Simulation summary

Antimony-site tellurium (Te_Sb) in Hf4CoIr3Sb4 [P-43m] (1 in 8) was studied in r²SCAN, where its a-axis lattice constant equals 6.239 Å, its average distance from the dopant site to its 10 nearest neighbors equals 2.967 Å and its relative change in mean atomic volume equals 0.331 %. Within r²SCAN, ordered CaBe2As1.5P0.5 [P1] is found to have an a-axis lattice constant of 3.840 Å, a b-axis lattice constant of 6.653 Å and a unit-cell parameter c of 7.758 Å. MgZn5O6 [R3] was studied in PBEsol, where its a-axis lattice constant equals 5.616 Å and its unit-cell parameter c equals 15.63 Å. When NbSi2 (P6422) is measured, a = 4.795 Å (hexagonal). Within r²SCAN, hexagonal NbSi2 is found to have an a-axis lattice constant of 4.793 Å and a unit-cell parameter c of 6.576 Å. Within PBEsol, ordered In0.5Al0.5As0.5Sb0.5 [R3m] is found to have an a-axis lattice constant of 3.885 Å and a unit-cell parameter c of 20.95 Å. ordered GaTe0.5Se0.25S0.25 [P3m1] was studied in PBE+D3(BJ), where its a-axis lattice constant equals 3.896 Å and its unit-cell parameter c equals 32.12 Å. TaNbCN [Imm2] was studied in PBE, where its a-axis lattice constant equals 3.006 Å, its b-axis lattice constant equals 11.50 Å, its unit-cell parameter c equals 5.205 Å, its density ρ equals 11.07 g cm⁻³, its mean nearest-neighbor separation equals 2.244 Å and its shortest interatomic distance d_min equals 2.233 Å. Within PBE, LiSnTeSe [R3m] is found to have an a-axis lattice constant of 4.127 Å and a unit-cell parameter c of 20.48 Å. When GaSe (P63mc) is measured, a = 3.755, c = 31.99 Å (4-layer polytype, crystal structure determination). When GaSe (hexagonal, layered) is measured, the density is 5.03 g/cm³. Within r²SCAN+D3(BJ), delta-GaSe is found to have an a-axis lattice constant of 3.755 Å, a unit-cell parameter c of 32.06 Å, a density ρ of 5.045 g cm⁻³, a mean nearest-neighbor separation of 2.444 Å and an avg. interlayer spacing of 8.015 Å. A nanosheet of ordered GaSe0.5S0.5 was studied in r²SCAN, where its a-axis lattice constant equals 3.688 Å, its b-axis lattice constant equals 6.382 Å, its mean nearest-neighbor separation equals 2.371 Å, its out-of-plane distance between the outermost atoms equals 4.820 Å and its average distance from Se to its 3 nearest neighbors equals 2.453 Å. Within PBEsol, AgPd2AuSn2 [P-3m1] is found to have an a-axis lattice constant of 4.643 Å and a unit-cell parameter c of 5.661 Å. Within PBE, arsenic-site silicon (Si_As) (site 2 of 3) in W2As3 [C2/m] (16.7% Si) is found to have an a-axis lattice constant of 13.41 Å, a b-axis lattice constant of 3.256 Å, a unit-cell parameter c of 9.660 Å, an average distance from the dopant site to its 4 nearest neighbors of 2.566 Å and a relative change in mean atomic volume of -1.935 %.